| compound | space group | experimental value | theory | result |
|---|---|---|---|---|
| Sr<sub>4</sub>PdPt | P4/mmm | - | r2SCAN | ω<sub>p</sub> 1.69 eV; Fermi velocity v<sub>F</sub> (rms) 5.05 ×10⁵ m/s; ρλ 89.7 ×10⁻¹⁶ Ω m²; min. plasma freq. 1.64 eV; maximum plasma frequency 1.72 eV; product of resistivity and electron mean free path along the most favourable axis 87.9 ×10⁻¹⁶ Ω m² |
| SrNiRu<sub>2</sub>O<sub>8</sub> | C2/m | - | r²SCAN+U | heat of formation -1.43 eV atom⁻¹ |
| LuGaSe2 | R-3m | - | r²SCAN+rVV10 | magnitude of the Ga quadrupole coupling constant 2.13 MHz; maximum gallium nuclear quadrupole resonance (NQR) frequency 1.07 MHz; electric field gradient (EFG) V<sub>zz</sub> at selenium nuclei 2.82 ×10²¹ V/m²; asymmetry parameter η of the Se EFG tensor 0.00 |
| LaInAl<sub>3</sub> | Imma | - | r2SCAN | stiffness matrix element C<sub>44</sub> 43.0 GPa; stiffness matrix element C<sub>55</sub> 38.1 GPa; stiffness matrix element C<sub>66</sub> 57.4 GPa |
| FrAmTe<sub>2</sub> | R-3m | - | r²SCAN+rVV10 | heat of formation -1.40 eV atom⁻¹ |
| Tl<sub>3</sub>CeU<sub>2</sub>Te<sub>6</sub> | C2/m | - | r²SCAN+rVV10 | heat of formation -0.97 eV atom⁻¹ |
| Pd<sub>13</sub>Tl<sub>9</sub> | P-3m1 | volume = 17.76 Å³/atom (diffraction) | r2SCAN | atomic volume 18.4 Å^3/atom |
| CaPt<sub>2</sub>Si | P6<sub>2</sub>22 | - | r2SCAN | resistivity–mean free path product along the worst axis 33.4 ×10⁻¹⁶ Ω m² |
| Sn<sub>5</sub>Bi | P6/mmm | - | r2SCAN | position of the reflectivity dip 610 nm; dip reflectivity R<sub>dip</sub> 78 % |
| Sn<sub>2</sub>Sb<sub>2</sub>Te<sub>4</sub>S | P-3m1 | - | HSE06 | calculated direct band gap 0.34 eV; calculated band gap with SOC 0.08 eV; calculated minimum direct band gap with spin-orbit coupling 0.08 eV |
| Ca<sub>4</sub>MgZn<sub>2</sub> | R-3m | - | r2SCAN | free-carrier plasma energy without interband screening 2.94 eV; minimum unscreened plasma energy over polarizations 2.80 eV; lowest plasmon frequency 10.32 eV; Q<sub>LSP</sub> (−ε′/ε″) at 633 nm 0.94; absorptance averaged over the solar spectrum in the opaque limit 33 %; visible light transmittance of a 10 nm film 49 % |
| Mg<sub>7</sub>FeSi<sub>4</sub>O<sub>16</sub> | P-1 | - | r²SCAN+U | average QTAIM atomic volume of Mg 4.7 Å^3; average QTAIM atomic volume of Fe 9.8 Å^3; average QTAIM atomic volume of Si 2.8 Å^3; average QTAIM atomic volume of O 14.8 Å^3 |